Formula; Space group; expt.; Functional; Volume [Å3/atom]
Cs2VP2; Ibam, orthorhombic; -; HSE06; 34.2
BaCuFeF7; Imma, orthorhombic; BaCuFeF7 (Cc): volume 13.19 Å³/atom (diffraction); PBE; 16.4